Simulation summary

* CdAgSr in Imm2: GGA-PBEsol resistivity ρ at 300 K 19.9 μΩ cm
* Pb3Th in Pm-3m: r²SCAN resistivity ρ at 300 K 26.2 μΩ cm
* BiPbTh2Po2 in P-4m2: r²SCAN resistivity ρ at 300 K 17.9 μΩ cm
* rock-salt yttrium bismuthide in Fm-3m: r²SCAN resistivity ρ at 300 K 26.6 μΩ cm [lab value: resistivity 20 μΩ cm (single crystal, 300 K, four-probe)]
* Pd3InSnS2 in R-3m: r²SCAN resistivity ρ at 300 K 51.3 μΩ cm
* Sr3Na2 in P6_3/mmc: r²SCAN resistivity ρ at 300 K 18.1 μΩ cm
* PbCd2K2As in P4mm: r²SCAN resistivity ρ at 300 K 34.5 μΩ cm
* CrB-type nickel monoboride: r²SCAN resistivity ρ at 300 K 9.7 μΩ cm [lab value: resistivity 50 μΩ cm (298 K)]
* Al2ScC2 in P-3m1: r²SCAN resistivity ρ at 300 K 19.5 μΩ cm
* CrB-type niobium monoboride: GGA-PBEsol resistivity ρ at 300 K 8.9 μΩ cm [lab value: resistivity 64.5 μΩ cm (CrB type, 298 K)]
* Nb3AcK2O9 in P4/mmm: r²SCAN resistivity ρ at 300 K 34.7 μΩ cm
* Sc2OsPt in Fm-3m: GGA-PBEsol resistivity ρ at 300 K 4.8 μΩ cm
* SnAuLi in P6_3/mmc: GGA-PBEsol resistivity ρ at 300 K 16.8 μΩ cm
* Al5GaZr2 in Immm: GGA-PBEsol resistivity ρ at 300 K 10.8 μΩ cm
* YbCuAs in P63/mmc: r²SCAN resistivity ρ at 300 K 48.9 μΩ cm
* ZnCdPd2 in P4/mmm: r²SCAN resistivity ρ at 300 K 3.6 μΩ cm
* Ca2N in R-3m: r²SCAN resistivity ρ at 300 K 9.8 μΩ cm
* ZrCuGa2 in P4/mmm: r²SCAN resistivity ρ at 300 K 17.4 μΩ cm
* PbAu2Sb in P-6m2: GGA-PBEsol resistivity ρ at 300 K 18.8 μΩ cm
* La4P3Se in Pm-3m: r²SCAN resistivity ρ at 300 K 26.1 μΩ cm
* PtPd2La in P4/mmm: r²SCAN resistivity ρ at 300 K 8.8 μΩ cm
* Al3Ga2NiTh3 in P-62m: r²SCAN resistivity ρ at 300 K 66.8 μΩ cm
* Sc2RuAg2 in I4/mmm: r²SCAN resistivity ρ at 300 K 16.3 μΩ cm
* GaBaH in R-3m: GGA-PBEsol resistivity ρ at 300 K 57.6 μΩ cm
* AlCsSi in P4/nmm: GGA-PBEsol resistivity ρ at 300 K 62.3 μΩ cm
* PtTl2 in Fm-3m: r²SCAN resistivity ρ at 300 K 10.9 μΩ cm
* Ga3PtSr in Cmcm: r²SCAN resistivity ρ at 300 K 23.7 μΩ cm
* Ga2Ni4La3 in C2/m: r²SCAN resistivity ρ at 300 K 99.3 μΩ cm
* LaMgPd in P-62m: GGA-PBEsol resistivity ρ at 300 K 58.3 μΩ cm
* Sc2H2S in P-3m1: r²SCAN resistivity ρ at 300 K 14.7 μΩ cm
* Ni2HfSi2 in I4/mmm: r²SCAN resistivity ρ at 300 K 12.0 μΩ cm
* Al5ZnTi2 in I4/mmm: r²SCAN resistivity ρ at 300 K 11.2 μΩ cm